First-principles data

Compound	Space group	System	Theory	Remark	Result	measured
cubic trigermanium tetranitride	I4̄3d	-	r2SCAN meta-GGA	-	calculated band gap Eg 2.42 eV	-
cubic Cs₂CdPbF₆	Fm3̄m	-	DFT-LDA	-	Voigt–Reuss–Hill shear modulus 22.84 GPa; VRH Young's modulus 61.57 GPa; stiffness matrix element C11 132.8 GPa; stiffness matrix element C12 34.85 GPa; stiffness matrix element C44 12.93 GPa	-
monoclinic AuBiP₂O₇	C2	-	MACE-MPA-0 (machine-learned potential)	without LO-TO splitting	highest Γ-point phonon frequency 1019 cm^-1	-
monoclinic ordered Hf₀.₁₂₅Ti₀.₈₇₅Si	Pm	-2.4% [100] uniaxial strain	DFT (PBEsol)	-	near-Fermi-level density of states (DOS, window half-width ≈ 0.4 eV) 0.395 states/eV per atom	-
C	-	sheet, -1.2% biaxial strain in its plane	AIREBO (force field)	without LO-TO splitting	highest Γ-point phonon frequency 1875 cm^-1	-
hexagonal ordered W₀.₅Mo₀.₅SSe	P6̄m2	-1% [11̄00] uniaxial strain	PBE+D3(BJ)	-	conduction-band effective mass 0.66 mₑ	-
rhombohedral CSi₄	R3m	-	DFT (PBEsol)	-	softest optical mode frequency at q = 0 (negative if unstable) 77.81 cm^-1	-
α-caesium lead iodide	-	-	PET-OMat-S (machine-learned potential)	-	volume per atom 52.3 Å³ per atom	CsPbI3 (Pnma): volume 47.46 Å³/atom (295 K, diffraction)